VS<sub>2</sub>H (No. 160) by DD-RSH-CAM -> computed electronic band gap 1.51 eV
CdTaNi2 (P4/mmm) by PET-OMat-S (machine-learned potential) -> enthalpy of formation -0.13 eV atom⁻¹
MgCd<sub>3</sub>S<sub>4</sub> (No. 160) by evGW0@r²SCAN -> computed electronic band gap 2.67 eV
BiScOS2 (P4/nmm) by PBEsol+SOC -> computed electronic band gap 0.00 eV
Ir<sub>2</sub>Ni (No. 164), +1.5% biaxial strain in the (11-20) plane by HSE12s -> mean atomic volume 13.2 Å³/atom
zinc-blende BeSe (F-43m), -3% biaxial strain in the (111) plane by r2SCAN -> mean atomic volume 16.4 Å³/atom
2H-CuAlO<sub>2</sub> (No. 194) by AM05 -> computed electronic band gap 1.95 eV
PSiSn2Te2 (P-4m2, #115), fixed Ti2SiPTe2 cell by LAK -> D(E) averaged from about 0.2 eV below to about 0.2 eV above E<sub>F</sub> 0.400 states/eV per atom
Fe2AlB2 (Cmmm) by SCAN -> magnetic moment 0.60 μB/atom [expt.: saturation moment per atom 0.5 μB (orthorhombic AlFe2B2 type, powder, SQUID magnetometry)]
Sc<sub>3</sub>CoPt<sub>2</sub> (No. 123), -1.5% biaxial strain in the (001) plane by PBEsol -> a 3.175 Å, c-axis lattice parameter 9.713 Å, D<sub>calc</sub> 9.907 g cm⁻³, average nearest-neighbor distance 2.750 Å, shortest Sc–X distance (X in the first shell) 2.707 Å, longest Sc–X distance (X = first-shell neighbor) 3.343 Å
Ca<sub>2</sub>Ru<sub>2</sub>Zn (No. 71) by rev-vdW-DF2 -> mean atomic volume 20.6 Å³/atom
NaBaZnBi (No. 216) by PBEsol -> enthalpy of formation -0.40 eV atom⁻¹
Cd<sub>2</sub>Mg<sub>4</sub>S<sub>5</sub>Se (No. 156), +4.5% shear strain between [11-20] and [0001] by PBEsol -> CBM effective mass 0.21 mₑ
Al<sub>3</sub>As<sub>2</sub>Se (No. 164) by HSE06 -> computed electronic band gap 0.00 eV
V<sub>2</sub>MoFe (No. 225) by BLYP -> wavenumber of the lowest-lying optical phonon at the Brillouin zone centre (negative if imaginary) 183.9 cm⁻¹
rhombohedral BiFeO<sub>3</sub>, +2% biaxial strain in the (11-20) plane by PBEsol -> mean atomic volume 12.4 Å³/atom [expt.: unstrained BiFeO3 (R3c): volume 12.47 Å³/atom (295 K, diffraction)]
ZnSe (R3m), +1.5% biaxial strain in the (0001) plane, other dimensions held by HSE06 -> computed E<sub>g</sub> (direct) 2.213 eV [expt.: ZnSe (F-43m): band gap 2.7 eV (p-type)]
LiAc<sub>2</sub>OsSe<sub>6</sub> (No. 225) by r2SCAN -> D(E) averaged from about 0.2 eV below to about 0.2 eV above E<sub>F</sub> 0.900 states/eV per atom
Co<sub>3</sub>PtCu<sub>3</sub> (No. 44) by PET-OMat-S (machine-learned potential) -> wavenumber of the lowest-lying optical phonon at the Brillouin zone centre (negative if imaginary) 59.01 cm⁻¹
Hf2WS2Se4 (P3m1) by rev-vdW-DF2 -> mean atomic volume 23.0 Å³/atom
Pb4ZnTe5 (C2/m) by GFN1-xTB (tight binding) -> mean atomic volume 29.1 Å³/atom
Pb2MgSnTe4 (R3m) by PET-OMAD-S (machine-learned potential) -> wavenumber of the lowest-lying optical phonon at the Brillouin zone centre (negative if imaginary) 42.19 cm⁻¹
Sc4CGa2 (I4/mmm) by SevenNet-0 (machine-learned potential) -> bulk modulus 67 GPa
Hf<sub>8</sub>Ru<sub>3</sub>Pd (No. 123) by HSE06 -> D(E) averaged from about 0.4 eV below to about 0.4 eV above E<sub>F</sub> 0.673 states/eV per atom
Sn<sub>2</sub>SSe (No. 26) by LDA -> mean atomic volume 24.0 Å³/atom
Sn<sub>4</sub>HgSe<sub>5</sub> (No. 87) by PET-OMat-S (machine-learned potential) -> mean atomic volume 27.3 Å³/atom
PdNi<sub>2</sub>Ge<sub>4</sub> (No. 166) by r2SCAN -> a 3.808 Å, c-axis lattice parameter 25.39 Å, D<sub>calc</sub> 8.038 g cm⁻³, average nearest-neighbor distance 2.428 Å
Sn<sub>8</sub>GePb<sub>7</sub> (No. 81) by PBEsol -> D(E) averaged from about 0.4 eV below to about 0.4 eV above E<sub>F</sub> 0.207 states/eV per atom
W<sub>2</sub>Mo<sub>2</sub>SSe<sub>7</sub> (No. 156), +0.5% biaxial strain in the (0001) plane by LDA -> harmonic average of the effective mass of holes over crystal directions 1.148 mₑ
Ga<sub>2</sub>S<sub>2</sub>Te (No. 166), -1% biaxial strain in the (0001) plane by LDA -> mean atomic volume 20.3 Å³/atom
Ba5Mg6 (P-6m2) by r2SCAN -> enthalpy of formation -0.05 eV atom⁻¹
CoPS (No. 31) by mBEEF -> median of the optical transition energies 3.781 eV